Calculated properties

Calculations on trigonal Mg1 O3 Zn2 [P3m1] with optB86b-vdW (remark: doubtful: it includes the strain energy of another functional's geometry) yield a formation energy of -2.01 eV per atom.
Calculations on tetragonal ordered ZnGe₀.₂₅Si₀.₇₅N₂ [P4̄] ((110) in-plane biaxial strain of +1.6%) with LDA (remark: doubtful) yield a hole mass (harmonic mean over directions) of 1.470 m_e.
Calculations on ZrTaTe4 [P-3m1] (-0.75% uniaxial strain along [11-20]) with LDA yield a density of states within about 0.2 eV of the Fermi level of 0.544 states/eV per atom, an energy relative to the unstrained cell of 0.452 meV/atom and a uniaxial stress, positive in tension of -0.665 GPa.
With MACE-MPA-0 (machine-learned potential), we obtain for Ni6Ag2BiSb [Pmm2] (remark: without LO-TO splitting) a highest zone-center phonon frequency of 268 cm⁻¹.
With PBE, we obtain for hexagonal Cr1 P1 Ti1 [P6̄2m] a lattice constant a of 6.408 Å, a lattice constant c of 3.245 Å, a density of 5.648 g/cm³ and a mean distance to the nearest neighbour of 2.406 Å. In experiments on Cr1 P1 Ti1 (P-62m), a = 6.4, c = 3.29 Å (diffraction).
With PBEsol, we obtain for rock-salt magnesium sulphide [Fm3̄m] a static dielectric constant of 14.5. In experiments on MgS (Fm-3m), the static permittivity is 11 (rock salt).
With PBE, we obtain for tetragonal ordered Sn₀.₅Si₀.₅O₂ [I4₁md] (uniaxially strained by +0.5% along [001]) a mean transverse strain of -0.194 %.
Calculations on rhombohedral Bi1 Sb1 Se2 Te1 [R3m] ((0001) in-plane biaxial strain of -0.75%) with PET-OMat-S+D3(BJ) (machine-learned potential) yield an energy relative to the unstrained cell of 0.521 meV/atom and a mean in-plane stress, positive in tension of -0.400 GPa.
Calculations on tetragonal Ag1 Au1 Mg6 [P4/mmm] with PBEsol yield a density of 4.891 g/cm³, a mean distance to the nearest neighbour of 2.970 Å, a lattice constant a of 4.200 Å, a lattice constant c of 8.673 Å and a mean distance from the Ag site to its 12 nearest neighbours of 3.025 Å.
Calculations on orthorhombic Si4 Ta1 Ti2 Zr1 [Cmmm] ((001) in-plane biaxial strain of -2.25%) with LDA yield a density of states within about 0.2 eV of the Fermi level of 0.540 states/eV per atom.
With PBEsol, we obtain for MgAl [P4/mmm] a density of states within about 0.2 eV of the Fermi level of 0.404 states/eV per atom, a mean Fermi velocity of 11.66 10⁵ m/s, a shear modulus (Hill average) of 33.19 GPa, a Young's modulus (Hill average) of 83.55 GPa, an elastic constant C11 of 103.9 GPa and an elastic constant C12 of 27.12 GPa.
With PBE, we obtain for monoclinic ordered Ge₀.₁₈₇₅Si₀.₈₁₂₅ [Cm] (uniaxially strained by -2% along [100]) (remark: doubtful) a mean electron effective mass of 0.29 electron masses.